As measured, ZnO2 (Pa-3) has a bulk modulus of 174 GPa (nanostructure, compression to 36 GPa at room temperature). At the DFT-PBEsol level, cubic ZnO2 shows a B_0 of 159 GPa.
At the DFT-HSE06 level, Nb4TaIr11 (Amm2, orthorhombic) (closely spaced impurity pair) (remark: doubtful: it includes the strain energy of another functional's geometry) shows a binding energy E_b of the defect pair (negative for attraction) of 0.341 eV.
At the SevenNet-l3i5 (machine-learned potential) level, LiAgSb2O4 (Pm, monoclinic) (remark: doubtful: it relaxed to a cell whose proportions differ from the given one's by over 8%) shows an enthalpy of formation of -1.19 eV atom⁻¹.
According to DFT-PBEsol, the (110) surface of Ti5WMn4 (P4/mmm) (4.2 Å film) has an average nearest-neighbor distance of 2.353 angstrom, a film thickness t from the outermost nuclear positions of 2.409 angstrom and a closest atom–atom distance of 2.261 angstrom.
According to PET-OMat-S (machine-learned potential), Fe2Co3PtNi2 (Cmmm) has a G_VRH of 87.33 GPa, an E_VRH of 226.5 GPa, a Poisson's ratio (Voigt–Reuss–Hill average) of 0.297, a v_L (polycrystal) of 5.328 km/s, a S-wave velocity of the polycrystalline material of 2.865 km/s and a Debye characteristic temperature from elastic data of 419.2 K.
In the lab, undoped Zn3Ta2O8 (C2/c) shows a band gap of 4.5 eV (powder, UV-Vis diffuse reflectance). According to r2SCAN+D3(BJ)-ATM, B substituting for Zn (site 2 of 2) in Zn3Ta2O8 (C2/c) (1 in 6) has a computed width of the largest electronic gap close to E_F of 3.374 eV and a computed energy separation between the highest filled and lowest empty states of 0.370 eV.
According to DFT-HSE06, a neutral Cu-on-Ag antisite (next to 8 Ag and 4 Cu) in Ag4Cu (I4/mmm) (25-atom cell, Cu-rich) (remark: doubtful: it includes the strain energy of another functional's geometry) has a formation energy of 0.14 eV.
According to DFT-r2SCAN, ZrPt4Pd (010) (Cmcm, orthorhombic) (17.8 Å thick film) has an average nearest-neighbor distance of 2.773 angstrom, a film thickness t from the outermost nuclear positions of 15.96 angstrom and a closest atom–atom distance of 2.727 angstrom.
At the DFT-PBEsol level, ThPt2Si2 (Fmmm, orthorhombic) shows an atomic volume of 17.6 Å^3/atom.
At the HSE03 level, the neutral Sc vacancy (next to 3 C) in Sc8C3N (R-3m, rhombohedral) (24-atom host supercell) shows a density of states N(E) averaged over approximately E_F ± 0.4 eV of 0.486 states/eV per atom.
At the DFT-r2SCAN level, Y replacing Sc (15-fold site) in Sc5Si3 (P6_3/mcm, hexagonal) (sublattice concentration 1/30) shows a density of states N(E) averaged over approximately E_F ± 0.4 eV of 0.606 states/eV per atom.
At the DFT-PBEsol level, Ta2NbC3 (001) (Cmcm, orthorhombic) (6.7 Å thick film) shows a work function φ of 3.58 eV.
According to DFT (LDA), the (110) surface of AgCd (Pm-3m) (14.1 Å film) (remark: doubtful: the cells may differ in a second way, such as a distortion that only some of them made, so their differences needn't come from the stated change) has a work function φ of 4.69 eV.
At the rev-vdW-DF2 level, Sc4Pd5Ag (110) (P4/mmm, tetragonal) (7.0 Å thick film) shows a work function φ of 4.05 eV.
At the DFT-r2SCAN level, a (100)-oriented film of Ir8Rh (~8 Å thick ({110} of the parent cubic lattice), outermost Ir replaced by Au) shows a work function φ of 5.23 eV.
At the BEEF-vdW level, the (101) surface of Zr5Ru4Cu (P4/mmm) (12.6 Å film) shows a work function φ of 3.92 eV.